DFT results

Compound  Space group  Case  Method  Remark  Calculated band gap [eV]  experiment
MgScPt4Si2  Amm2  -  hybrid DFT (HSE06)  -  0.0  -
NbHfSrNaO6  F-43m  biaxially strained by +3% in the (001) plane  PBE0@PBE  -  4.9  -
Ca6Sr  R-3  -  DFT (PBEsol)  -  0.0  -
Fe3Sn  P63/mmc  +1% uniaxial strain along [1-100], other dimensions held  hybrid DFT (HSE06)  -  0.0  -
MoTa11  Immm  -  hybrid DFT (HSE06)  -  0.0  -
Ti6CSe2  C2/m  biaxially strained by -3.6% in the (001) plane  DFT (LDA)  -  0.0  -
Ge3Si3N8  R3  biaxially strained by -1.5% in the (0001) plane  evGW0@r2SCAN  -  5.3  -
MgZnGa2Al2O8  Imm2  -1.5% biaxial strain in the (001) plane, other dimensions held  DFT (PBEsol)  -  3.7  -
C20H28Br2O4  P2_1/c  -  HSE06+D3  -  5.0  -
Bi2PbS4  R-3m  biaxially strained by -2% in the (0001) plane  hybrid DFT (HSE06)  -  1.4  -
HfSbTe4  C2  -  rev-vdW-DF2  -  0.0  -
HfMgO3  P4mm  -  vdW-DF2  doubtful: it relaxed to a cell whose proportions differ from the given one's by over 8%  2.3  -
Ga3Np  P4/mmm  under uniaxial strain of +0.75% in the [110] direction  hybrid DFT (HSE06)  not the ground state  0.0  -
Ga2B4N3As3  Amm2  -  HSE06+D3(BJ)  -  1.0  -
ZrHfO4  I4_1/a  -  HSE06@PBE  -  6.3  -
Cd3HgTeSe3  R3m  -  DFT (LDA)  -  0.0  -
Fe2YO6  P-31m  -  hybrid DFT (HSE06)  -  0.0  -
Cd2Pb3Te5  R-3m  -  hybrid DFT (HSE06)  -  0.3  -
C7H7N5O2S  P-1  under 6 GPa  HSE06+D3(BJ)  -  4.4  -
AlCrLa2O6  P4/mmm  -  M05-2X  not the ground state  7.6  -
Sn3Ge7Si2  Cm  -  DFT (PBEsol)  -  0.0  -
Sn2ZrHfS8  P2/m  shear strain of +6.75% between the [100] and [010] directions  optB88-vdW  doubtful: the gap is so narrow that the bands may be crossed or inverted  0.1  -
TlPbBr3  Pnma  -  hybrid DFT (HSE06)  -  3.4  -
AlB2-type WB2  P6/mmm  -  SCAN  -  0.0  WB2 (P63/mmc): band gap = 0 eV (metallic, no gap)
Rh2FeHf3  P4/mmm  biaxially strained by +1.2% in the (001) plane  MS-B86bl  -  0.0  -
AuAl3O6  P-1  under 2 GPa  hybrid DFT (HSE06)  -  3.5  -
YFeO3  P4mm  -  DFT (PBEsol)  not the ground state  0.0  YFeO3 (Pnma): band gap = 2.58 eV
ZnGaInO4  R3m  -  hybrid DFT (HSE06)  -  3.0  ZnGaInO4 (R-3m): band gap = 3.5 eV (single crystal)
CuAgNi6  C2/m  -  hybrid DFT (HSE06)  -  0.0  -
Ta2Sn2O7  C2/m  biaxially strained by +3% in the (001) plane  hybrid DFT (HSE06)  -  2.8  -
Nb2PtTe6  C2/m  -  HSE06+D3(BJ)  -  0.0  -
Al3Ga3ScN7  Cm  -4.5% strain along the [010] axis, no transverse cell relaxation  hybrid DFT (HSE06)  -  4.0  -